Simulation summary

According to r²SCAN, monoclinic Nb2O6Pb (C2/c) has a volume per atom of 13 Å^3/atom. Experimentally, Nb2O6Pb (R3m) has a volume of 13.62 Å³/atom (diffraction).

At the r²SCAN level, Y3InN (Pm-3m) (on the lattice of Y3TiN) (remark: doubtful: two programs disagree under PBEsol) shows a mean density of states in a window of roughly ±0.2 eV centred on EF of 0.401 states/eV per atom.

According to HSE06, Nb2S2SeTe (Pm) (remark: doubtful: it includes the strain energy of another functional's geometry) has a formation energy per atom of -1.0 eV atom⁻¹.

At the revTPSS level, L12 Pt3Sn (Pm-3m) (+1% uniaxial strain along [111]) shows a calculated E_gap of 0.0 eV.

At the PBEsol0 level, triclinic GeP4Pd2Si5 (P1) (uniaxial strain ε = -3% along [010]) shows a calculated E_gap of 1.1 eV.

At the r²SCAN level, rhombohedral Al2MgO6Sn (R3) (remark: doubtful) shows a hole effective mass (harmonic mean over directions) of 1.808 m₀.

At the PBEsol level, β-cristobalite silica (I-42d) (biaxial ε∥ = +2.4%, (100) plane) shows an energy difference ΔE with respect to the unstrained lattice of 4.446 meV/atom and a mean in-plane normal stress in the tension-positive convention of 2.209 GPa.

According to r²SCAN, hexagonal Hf3PdSb2Zr3 (P-62m) (biaxial ε∥ = +4.5%, (0001) plane) has a perpendicular strain ε⊥ along the (0001) normal of -3.641 %.

At the MS0 level, rhombohedral CoCr2Se6Ti (R3) shows a calculated E_gap of 0.0 eV.

According to rVV10, C23H12F3NO6Te4 (P-1) (remark: doubtful) has an electron effective mass m* of 4.46 m₀.

According to MACE-MPA-0+D3(BJ) (machine-learned potential), monoclinic C2H6Hg2O6S2 (C2/c) (at p = 4.5 GPa) has a volume per atom of 11 Å^3/atom.

According to HSE06, monoclinic BaO3Sb (C2/m) has a formation energy per atom of -2.1 eV atom⁻¹.

According to LDA, trigonal MoSSe2TeW (P3m1) (remark: doubtful: it includes the strain energy of another functional's geometry) has a formation energy per atom of -0.6 eV atom⁻¹.

According to r²SCAN, LiAgAl2Se4 (I-42m) has a volume per atom of 24 Å^3/atom.

According to SevenNet-0 (machine-learned potential), Ca4PbO5 (I4) has a compression modulus of 88 GPa.

At the r²SCAN level, orthorhombic Ag2AuCu5In6Sn2 (Fmm2) (biaxial ε∥ = -1.2%, (010) plane) shows a maximum distance from Ag to its first-shell neighbors of 3.032 Å and a perpendicular strain ε⊥ along the (010) normal of 1.314 %.

At the WC level, PbSnZnSe3 (I4mm) shows a formation energy per atom of -0.4 eV atom⁻¹.

At the CAM-B3LYP level, β-lead(II) oxide (Pbcm) (uniaxial strain ε = -1.6% along [001]) shows a calculated direct band gap of 6.294 eV. Experimentally, unstrained PbO (P4/nmm) has a smallest direct gap of 2.84 eV (300 K, optical absorption).

At the vdW-DF-cx level, GeAl2S4 (C2/m) shows a hole effective mass (harmonic mean over directions) of 0.235 m₀.

According to DD-RSH-CAM, SrMnTeO6 (P312) has a calculated E_gap of 5.1 eV.

At the r²SCAN-L level, trigonal S4Se2TaTi2 (P3m1) shows a mean density of states in a window of roughly ±0.2 eV centred on EF of 0.563 states/eV per atom.

According to PET-MAD-S 1.6 (machine-learned potential), rhombohedral HgSTe3Zn3 (R3m) (biaxial ε∥ = +0.75%, (0001) plane) has a volume per atom of 28 Å^3/atom.

At the r²SCAN level, tetragonal O4TiV (I-4m2) (biaxial ε∥ = +0.75%, (001) plane) shows a perpendicular strain ε⊥ along the (001) normal of -1.125 %.

At the r²SCAN level, trigonal Au2CaIn2Sr (P-3m1) shows a mass per unit volume of 8.070 g/cm^3, a mean nearest-neighbour distance of 2.992 Å, a cell length a of 4.839 Å, a unit-cell parameter c of 7.623 Å and a ⟨d⟩ from the In site to its 3 NNs of 2.794 Å.

At the r²SCAN level, IrRh6Cd (P4/mmm) (on the lattice of IrRh6Zn) shows a mean nearest-neighbour distance of 2.648 Å and a ⟨d⟩ from the Cd site to its 12 NNs of 2.726 Å.

According to HSE06, tetragonal Ag2CaSe4 (I41/a) (at p = 4 GPa) has a calculated direct band gap of 1.625 eV.

According to PBEsol+DMFT, tetragonal MnPSr (P4/nmm) (at p = 3 GPa) has a largest long-lived d-shell local moment in the paramagnetic state of 1.501 μ_B, a highest instantaneous on-site magnetic moment of the d electrons of 2.355 μ_B and a mass enhancement factor of 2.957.

According to WC, orthorhombic AgPt3 (Pmm2) has a formation energy per atom of 0.1 eV atom⁻¹.

According to r²SCAN-L, PtCu6Ga (P-6m2) (remark: doubtful: it includes the strain energy of another functional's geometry) has a formation energy per atom of -0.1 eV atom⁻¹.

At the optB88-vdW level, Y2Zr2BiSb (Cmmm) (remark: doubtful: it includes the strain energy of another functional's geometry) shows a ΔE relative to the Cmcm configuration of -0.625 meV/atom.

According to HSE06, hexagonal Ir2Te (P63/mmc) (with the lattice vectors of Pt2Te) has a calculated E_gap of 0.0 eV.

At the PBEsol level, MnNi5 (P-62m) shows a volume per atom of 11 Å^3/atom.